Computed values

## rhombohedral Hf2PSe2 in R-3m, #166
rVV10 results
lowest optical phonon at the zone centre (negative if imaginary): 69.87 cm⁻¹

## hexagonal lithium potassium sulfate
mBEEF results
calculated widest gap near the Fermi level: 6.196 eV
calculated gap between filled and empty levels: 6.196 eV

## fergusonite yttrium niobate in C2/c, #15, lutetium on the niobium site (Lu_Nb), 1 in 4
DD-r2SCANH results
calculated widest gap near the Fermi level: 2.888 eV
calculated gap between filled and empty levels: 2.834 eV
net spin moment of the cell: 2 μB
largest spin moment on one atom: 0.618 μB
experiment: undoped YNbO4 (monoclinic fergusonite, C2/c): band gap 4.55 eV (powder, UV-vis diffuse reflectance)

## dihafnium silicide, slab model of the (10-10) surface, about 12 Å thick, with Ti for the outermost Hf
HSE12s results
remark: doubtful
work function: 3.7 eV

## Cu3Nb2O8 in P-1, In substituting for Cu (site 1 of 2), 1 in 6
PBEsol results
remark: not the ground state; doubtful: two programs disagree under PBEsol
density of states within about 0.4 eV of the Fermi level: 0.263 states/eV per atom
spin polarisation near the Fermi level: -64.55 %
net spin moment of the cell: 4 μB

## HfNb2VO8 in Cmmm
WC results
density of states within about 0.4 eV of the Fermi level: 0.418 states/eV per atom
spin polarisation near the Fermi level: 69.40 %
largest spin moment on one atom: 1.829 μB

## (010) monoclinic Ge2Si2C surface in Cm, #8, 5.4 Å film
HSE06 results
density of states within about 0.2 eV of the Fermi level: 0.254 states/eV per atom

## MgCd3Se2Te2 in Cmm2, Cl substituting for Te, 1 in 8
r2SCAN results
calculated widest gap near the Fermi level: 1.178 eV
calculated gap between filled and empty levels: 0.000 eV

## Tb2Ni2Sn in P4/mbm, (100) surface, 3.6 Å film
PBEsol+DMFT results
largest lasting moment of a d shell in the paramagnet: 0.036 μB
largest instantaneous moment of a d shell: 0.997 μB
mass enhancement of the quasiparticles: 1.071

## monoclinic AgPtAu2Al4 in P2_1, #4
PET-OMat-S (machine-learned potential) results
bulk modulus: 105 GPa

## rhombohedral CaCdC2O6 in R-3, #148, silver on the calcium site (Ag_Ca), 1 in 4
DD-RSH-CAM results
remark: doubtful
calculated widest gap near the Fermi level: 4.378 eV
calculated gap between filled and empty levels: 4.378 eV

## (100) orthorhombic YRu2CP surface in Cmcm, #63, 5.6 Å film
HSE03 results
calculated band gap: 0.0 eV

## (101) tetragonal Cs2GeCl4Br2 surface in I4/mmm, #139, 11.9 Å film
HSE06 results
calculated band gap: 3.2 eV

## orthorhombic WRu2Pt in Cmcm, #63
HSE06 results
volume: 14 Å³/atom

## monoclinic WMo2Se4Te2 in Cm, #8, atomically thin sheet, 1 layer
PET-OMat-S+D3(BJ) (machine-learned potential) results
formation energy: -0.4 eV/atom

## (10-10) trigonal MgRh3In2 surface in P-3m1, #164, 7.7 Å film
r2SCAN+D3(BJ)-ATM results
surface energy: 2.1 J/m2

## monoclinic Ca4AgPd3Zn2 in C2, #5
r2SCAN results
density: 5.472 g/cm³
mean distance to the nearest neighbour: 2.762 Å
lattice constant a: 9.844 Å
lattice constant b: 5.709 Å
lattice constant c: 8.625 Å
β of the conventional cell: 115.9 °

## monoclinic Ta3Nb5P8 in Cm, #8, neutral phosphorus on the niobium site (P_Nb) (site 2 of 5), 32-atom cell, from the pure elements
rMS-RPBEl results
remark: doubtful: it includes the strain energy of another functional's geometry
formation energy: 4.6 eV

## (11-20) trigonal BaMgAsH surface in P3m1, #156, 9.0 Å film
LDA results
ionization energy: 4.4 eV

## (10-10) hexagonal Y3ZnGa3Ge2 surface in P-62m, #189, 18.3 Å film
PET-OMAD-S (machine-learned potential) results
surface energy: 1.0 J/m2

## (111) cubic Ba2OsH6 surface in Fm-3m, #225, 4.6 Å film
HSE06+BSE results
binding energy of the lowest direct exciton: 1.367 eV
energy of the lowest bright exciton: 1.608 eV

## (010) orthorhombic Ba2Au2Sn surface in Immm, #71, 6.4 Å film
BEEF-vdW results
ionization energy: 3.2 eV

## Sc3Ir2Cu in Cmmm, (100) surface, 6.8 Å film
r2SCAN results
surface energy: 1.7 J/m2

## monoclinic Ca5In2 in C2/c, #15, neutral calcium-site vacancy (V_Ca) (13-fold site), 28-atom cell, In-rich
HSE06 results
remark: doubtful: it includes the strain energy of another functional's geometry
formation energy: 1.3 eV

## Pd6CuGa5 in P2/m, (001) surface, 12.3 Å film
HSE06 results
density of states within about 0.2 eV of the Fermi level: 0.346 states/eV per atom

## monoclinic Ga3SiCPN2 in Pm, #6
GLLB-SC results
mean electron effective mass: 0.24 m_e

## monoclinic Zr6AlC4 in P2_1/m, #11, lead on the aluminum site (Pb_Al), 1 in 4
r2SCAN results
density of states within about 0.4 eV of the Fermi level: 0.327 states/eV per atom

## MgScCu2Ga2 in P-3m1, neutral Ga-on-Sc antisite, 36-atom cell
HSE06 results
density of states within about 0.4 eV of the Fermi level: 0.289 states/eV per atom

## orthorhombic Sc5Co2Ag in Fmmm, #69, palladium on the silver site (Pd_Ag), 1 in 4
PBEsol results
substitution energy: -1.2 eV

## orthorhombic SrPb2Se3 in Immm, #71
r2SCAN results
calculated band gap: 1.6 eV

## LaTaGe in P4/nmm, (100) surface, 4.0 Å film
r2SCAN results
surface energy: 1.5 J/m2

## (100) tetragonal CaScSb surface in I4/mmm, #139, 6.7 Å film
PBEsol results
work function: 3.3 eV